Computed values

Compound & Symmetry & measured & Theory & Volume [Å³ per atom] \\
\hline
zirconium orthogermanate & I$\bar{4}$m2, no. 119 & ZrGeO4 (I41/a): volume 10.41 Å³/atom (diffraction) & GGA-PBEsol & 12.4 \\